Computed values

## ordered Hg0.2Mg0.8Te (#82)
PET-OMat-S (machine-learned potential) results
formation energy per atom: -0.73 eV/atom

## NbWS2Se2, two-dimensional crystal, biaxial in-plane strain ε = +1.6%
DFT (PBE) results
average nearest-neighbor distance ⟨d_NN⟩: 2.484 Å
z_max − z_min of the atomic positions: 3.214 Å
minimum first-shell distance around Se: 2.566 Å
distance from Se to its farthest first-shell neighbor: 2.631 Å

## AgBi2Sb2 (#164), under 2 GPa
DFT (PBEsol) results
atomic volume: 25.4 Å3/atom

## BaPbHf2O6 (P4/mmm), at 7.5 GPa
DFT (PBEsol) results
effective mass of electrons: 0.81 m_e

## VZrSe4, two-dimensional crystal, biaxial in-plane strain ε = +2.4%
DFT (PBE) results
magnetic moment per atom: 0.18 μB/atom

## ordered WS1.5Se0.5 (#156)
r2SCAN+rVV10 results
atomic volume: 18.7 Å3/atom

## Zn4SeTe3 (P3m1)
PET-OMAD-S (machine-learned potential) results
atomic volume: 26.6 Å3/atom

## PbHg3Se2Te2 (R3m), on the lattice of PbCd3Se2Te2
DFT (PBE) results
average nearest-neighbor distance ⟨d_NN⟩: 2.977 Å
Hg-site bond length averaged over the 6 nearest neighbours: 2.995 Å

## ordered AlP0.5As0.5 (#160), under biaxial strain of +3.6% in the (0001) plane, other dimensions fixed
DFT (PBEsol) results
strain energy: 31.26 meV per atom
⟨σ_∥⟩ (tension positive): 6.002 GPa

## LaRu3Si2 (#191)
DFT (PBE) results
formation energy per atom: -0.60 eV/atom

## bcc silver
r2SCAN meta-GGA results
atomic volume: 17.5 Å3/atom
experiment: Ag (Fm-3m): volume 17.06 Å³/atom (diffraction)

## Ru (Fm-3m)
DFT (PBE) results
atomic volume: 13.9 Å3/atom
experiment: Ru (P63/mmc): volume 13.57 Å³/atom (diffraction)